Computed values

β-GaN by DFT (PBEsol) -> relative energy vs. the wurtzite polymorph 5.48 meV/atom
monoclinic Hg3Bi2S2Cl8 [C2/m, no. 12] by PBE0@PBE -> theoretical smallest valence-to-conduction band gap at the same k-point 4.837 eV; vs experimental value: band gap = 3.26 eV (optical measurement)
wurtzite CuI by HSE06 hybrid DFT -> theoretical energy gap 2.67 eV; vs experimental value: CuI (sphalerite, F-43m): band gap = 2.95 eV (298 K, direct)
orthorhombic HfSnO4 [Cmmm, no. 65], at 8 GPa by SevenNet-l3i5 (machine-learned potential) -> average volume per atom 12.2 Å^3/atom
HfZrTi4N6 [C2/m] by r2SCAN meta-GGA -> average volume per atom 10.3 Å^3/atom
rhombohedral Hf2PtNiSn2 [R3m, no. 160], (0001) plane strained biaxially by -0.75% by DFT (PBE) -> theoretical energy gap 0.61 eV
monoclinic CoPdGe2 [P2_1, no. 4] by DFT (PBE) -> density of electronic states g(E) within roughly 0.2 eV on either side of the Fermi level 0.512 states/eV per atom
C, free-standing 2D crystal by non-SCC DFTB+LJ (tight binding) (remark: without LO-TO splitting) -> highest optical phonon frequency at Γ 1758 1/cm
hexagonal Sc5C3N [P6_3mc, no. 186] by HSEsol -> theoretical smallest valence-to-conduction band gap at the same k-point 0.410 eV
perovskite KZnF3 [Pm-3m, no. 221] by WC -> νH 0.302, longitudinal sound velocity vl (polycrystalline) 5.635 km/s, S-wave velocity of the polycrystalline material 2.998 km/s, Debye temperature (elastic) 420.5 K; vs experimental value: Poisson's ratio = 0.289 (perovskite, 295 K, Hill average of measured single-crystal constants, ultrasonic pulse), longitudinal speed of sound = 5.733 km/s (perovskite, 295 K, Hill average of measured single-crystal constants, ultrasonic pulse), transverse speed of sound = 3.121 km/s (cubic perovskite, 295 K, isotropic Hill average of measured single-crystal elastic constants, ultrasonic pulse), Debye temperature = 437.3 K (perovskite, 295 K, from elastic constants, Hill average of measured single-crystal constants, ultrasonic pulse)
orthorhombic Sn3SiO8 [Cmmm, no. 65] by rigid-ion Morse (force field) -> average volume per atom 11.0 Å^3/atom
SiC [Amm2], +2% biaxial strain in the (001) plane by Tersoff (force field) -> strain energy per atom 9.855 meV/atom, mean in-plane normal stress in the tension-positive convention 7.205 GPa
orthorhombic EuZrSe3 [Pnma, no. 62] by PBE+U -> unit cell dimension a 9.029 Å, b 3.977 Å, c-axis lattice parameter 14.52 Å; vs experimental value: a = 8.849, b = 3.937, c = 14.348 Å (diffraction, on the paper's own axes)
Ta2V2Se3STe4, free-standing 2D crystal, same cell size and shape as Ta2Nb2Se3STe4 by DFT (PBEsol) -> magnetic moment 0.30 μB/atom
Bi2FeAlO6 [R3], +2% biaxial strain in the (0001) plane, other dimensions held by PBE+U (remark: not the ground state) -> magnetic moment 0.50 μB/atom
Cd2Mg2S3Te [P3m1] by DFT (PBE) -> Debye temperature (elastic) 230.7 K
Al8C3Si3 [C2/m] by DFT (PBEsol) -> unit cell dimension a 19.83 Å, b 3.299 Å, c-axis lattice parameter 6.733 Å, crystal density 2.581 g cm⁻³, mean NN distance 2.095 Å, β (conventional cell) 100.9 degrees
rock-salt NaBr [Fm-3m, no. 225] by DFT (PBEsol) -> harmonic mean of the directional hole effective masses 0.955 mₑ
cubic ZrRu3C [Pm-3m, no. 221] by DFT (PBE) -> unit cell dimension a 4.088 Å, crystal density 9.877 g cm⁻³, mean NN distance 2.213 Å
orthorhombic CsRbSnFI5 [Imm2, no. 44] by r2SCAN meta-GGA -> crystal density 4.192 g cm⁻³, mean NN distance 2.934 Å, unit cell dimension a 8.331 Å, b 8.396 Å, c-axis lattice parameter 11.22 Å, mean first-shell distance at the F site 1.983 Å
monoclinic Au2BiSbS4 [Cc, no. 9], under uniaxial strain of +0.5% in the [001] direction by DFT (PBE) -> longest Bi bond length in the first coordination shell 2.908 Å, average transverse strain -0.124 %
monoclinic PbSO3 [P2_1/m, no. 11] by r2SCAN meta-GGA -> average volume per atom 14.7 Å^3/atom; vs experimental value: volume = 14.77 Å³/atom (diffraction)
rhombohedral GaSnB2 [R-3m, no. 166], at 7.5 GPa by DFT-LDA -> average volume per atom 12.4 Å^3/atom
omega-phase Hf by DFT-LDA (remark: doubtful) -> mean NN distance 2.879 Å, mean first-shell distance at the Hf site 3.097 Å